DFT results

compound & symmetry & case & functional & K0 [GPa] & experiment \\
\hline
Hf2Fe3Si & P6_3/mmc & - & r²SCAN & 168 & - \\
TiGeO4 & Cmmm & - & r²SCAN & 241 & - \\
Er3Co2Ga9 & Immm & - & r²SCAN & 101 & - \\
S2I2O11 & P2_1/c & - & r²SCAN+rVV10 & 29 & - \\
Au2Al & Pnnm & - & r²SCAN & 143 & - \\
HfZnAl & Imma & - & GGA-PBEsol & 126 & - \\
Sc2GeS & R-3m & - & r²SCAN & 85 & - \\
delta′-SrSiO3 & P2_1/c & - & r²SCAN+rVV10 & 90 & SrSiO3 (Pm-3m): bulk modulus 211 GPa (diamond-anvil cell P-V data) \\
ScGaO3 & Pnma & - & r²SCAN & 209 & - \\
Ti3Ni2Zn3 & P-62m & - & r²SCAN & 137 & - \\
Y8Ni8RuBi7 & F-43m & - & r²SCAN & 87 & - \\
MgHgCd2Te4 & I-4 & - & r²SCAN+rVV10 & 42 & - \\
LaCo8Si5 & I4/mcm & - & r²SCAN & 191 & - \\
Y4CoAl12 & Im-3m & spin-unpolarized & r²SCAN & 89 & - \\
Mn2Pd9Tl & P4/mmm & - & r²SCAN & 156 & - \\
Ag4(SO4)Te & P213 & - & r²SCAN & 44 & - \\